DFT results

When Mn2Ge (space group #194) (spins alternating (11-20) planes) is calculated with HSE12s, the calculated band gap is 0.00 eV. We ran DD-r2SCANH on C2Cl4N3P (space group #63) (-3% uniaxial strain along [001], other dimensions held) and found that its calculated band gap is 6.83 eV. We ran HSE06 on Cd3STe2 (space group #156) and found that its calculated band gap is 0.97 eV. We ran HSEsol+SOC on La2LiAuIn4 (space group Amm2) and found that its calculated band gap is 0.00 eV. We ran GFN1-xTB (tight binding) on Ge4SiC (space group #156) (-3% biaxial strain in the (0001) plane, other dimensions held) and found that its calculated band gap is 0.00 eV. When NiTi (space group P31m) (-1% uniaxial strain along [0001]) is calculated with r2SCAN, the calculated band gap is 0.00 eV. Measurements on unstrained NiTi (phase not stated) find a band gap of 0 eV (metallic, no gap). When Zr3PtS4Te4 (space group #10) is calculated with rev-vdW-DF2, the calculated band gap is 0.00 eV. When Sc4RuCo (space group #123) is calculated with PBEsol, the calculated band gap is 0.00 eV. When Rh8Ge (space group #139) (+1.5% biaxial strain in the (110) plane) is calculated with HISS, the calculated band gap is 0.00 eV. When SrLi6Zn4 (space group P-6m2) (on the lattice of SrMg6Zn4) is calculated with vdW-DF-C09, the calculated band gap is 0.00 eV. When C8H10N2 (space group #14) is calculated with r2SCAN+rVV10, the calculated band gap is 6.34 eV. We ran PBEsol on RuPd4NiSi3 (space group #38) and found that its calculated band gap is 0.00 eV. When kesterite CZGS (space group #82) is calculated with revM06, the calculated band gap is 3.63 eV. In the lab, it shows a band gap of 2.07 eV (300 K, optical transmission). We ran TPSS on RaN2 (space group #15) and found that its calculated band gap is 0.00 eV. We ran r2SCAN on BaNiPb2 (space group #63) (+1% uniaxial strain along [100], other dimensions held) and found that its calculated band gap is 0.00 eV. When AgRu (space group #123) (on the lattice of AgCu) is calculated with LDA, the calculated band gap is 0.00 eV. When Ba5SrTi4O14 (space group Amm2) (+1% uniaxial strain along [001], other dimensions held) is calculated with HLE16, the calculated band gap is 1.82 eV. We ran r2SCAN on C6H2Ga2Cl2O4 (space group #2) and found that its calculated band gap is 1.58 eV. When La2Pt4InSi3 (space group #115) (+2% biaxial strain in the (001) plane) is calculated with r2SCAN, the calculated band gap is 0.00 eV. When TiSn3S6Se2 (space group #5) (at 0.5 GPa) is calculated with LDA, the calculated band gap is 0.00 eV. We ran HSE06 on LiHgPS4 (space group #82) and found that its calculated band gap is 3.40 eV. When MnIrNiAl (space group #47) is calculated with HISS (remark: doubtful: it relaxed to a cell whose proportions differ from the given one's by over 8%), the calculated band gap is 0.00 eV. When Y2ScGaN4 (space group Fmmm) is calculated with PBEsol, the calculated band gap is 0.48 eV. When Cd2Pb2Se3Te (space group P3m1) is calculated with HSE06, the calculated band gap is 1.45 eV.